Computed values

[PBE] PtTi in P4/mmm, No. 123: average volume per atom = 16 Å³/atom; vs experimental value: PtTi (Pm-3m): volume 16.26 Å³/atom (diffraction)